Calculated properties

[r2SCAN] LBO (LiB3O5): volume = 8.9 Å^3/atom [lab value: volume 9.11 Å³/atom (198 K, diffraction)]
[r2SCAN] orthorhombic CoB (Pnma): a = 5.114 Å, b-axis lattice constant = 3.044 Å, lattice constant c = 3.881 Å [lab value: a = 5.25, b = 3.042, c = 3.956 Å (powder X-ray diffraction, on the paper's own axes)]
[HSE06] anglesite (PbSO4) (Pnma): a = 8.544 Å, b-axis lattice constant = 5.494 Å, lattice constant c = 7.076 Å [lab value: a = 8.48 Å (synchrotron powder XRD, on the paper's own axes)]
[vdW-DF-cx] pyrite-type RuS2 (Pa-3): volume = 14.7 Å^3/atom [lab value: volume 14.72 Å³/atom (diffraction)]
[r²SCAN+rVV10] beta-NaFeO2: heat of formation = -1.81 eV atom⁻¹ [lab value: formation enthalpy -698.3 kJ/mol (orthorhombic, 298 K)]
[OFR2] A15 Mo3Al: volume = 15.0 Å^3/atom
[r²SCANh] orthorhombic Cs2MgSn3Se8 (P212121): computed E_g = 2.40 eV [lab value: band gap 1.92 eV (orthorhombic)]
[BEEF-vdW] PdSn2 (I41/acd): heat of formation = -0.34 eV atom⁻¹ [lab value: formation enthalpy -150 kJ/mol (at 300 K, by direct drop calorimetry)]
[LAK] A15 V3Si (Pm-3n): a = 4.737 Å [lab value: a = 4.72 Å (A15, with 1.3% Fe, Mn)]
[HSEsol] hexagonal WC (P-6m2): B_0 = 441 GPa [lab value: bulk modulus 443 GPa (α-WC)]
[SCAN] cubic La2Zr2O7 (Fd-3m): volume = 14.3 Å^3/atom [lab value: volume 14.26 Å³/atom (diffraction)]
[HSE06+D3] monoclinic KYbW2O8: Yb spin magnetic moment m_s = 0.99 μ_B
[RPBE] tetragonal Nb5Ge3 (I4/mcm): a = 10.272 Å, lattice constant c = 5.195 Å [lab value: a = 10.165, c = 5.135 Å (tetragonal, X-ray diffraction)]
[PBE0] spinel CdCr2Se4 (remark: of the electrons alone, at long wavelengths): refraction index = 2.92, birefringence = 0.000 [lab value: refractive index 3.02 (spinel, 298 K)]
[RPBE] monoclinic LiV3O8 (P21/m) (remark: without LO-TO splitting): highest phonon wavenumber at q = 0 (without LO–TO splitting) = 1015 cm^-1
[HSE06+D3] mixed-valence perovskite CsAuBr3: heat of formation = -0.96 eV atom⁻¹
[PBE+D3] triclinic CuWO4: Cu spin magnetic moment m_s = 0.57 μ_B [lab value: ordered moment 0.67 μB (for Cu)]
[optB86b-vdW] Ti2AlC MAX phase (P63/mmc): stiffness matrix element C33 = 278 GPa, stiffness matrix element C44 = 113 GPa, stiffness matrix element C66 = 123 GPa
[B3LYP] kyawthuite (BiSbO4): static relative permittivity = 18.0 [lab value: static permittivity 19.3 (powder, microwave dielectric measurement)]
[r²SCAN+D4] hexagonal Lu5Sn3 (P63/mcm): a = 8.697 Å, lattice constant c = 6.335 Å
[PET-OMat (a learned potential that was trained on PBE), at its own relaxed structure and not DFT's] alpha-SnS (Pnma): volume = 25.6 Å^3/atom [lab value: volume 24.19 Å³/atom (diffraction)]
[vdW-DF2] hexagonal Re2C (P63/mmc): a = 2.923 Å, lattice constant c = 10.080 Å [lab value: a = 2.842, c = 9.858 Å (powder XRD)]
[r²SCAN+D3] cubic V (Im-3m): V spin magnetic moment m_s = 0.00 μ_B
[PBEsol] orthorhombic BiO(IO3) (Pca21): volume = 14.6 Å^3/atom [lab value: volume 14.96 Å³/atom (296 K, diffraction)]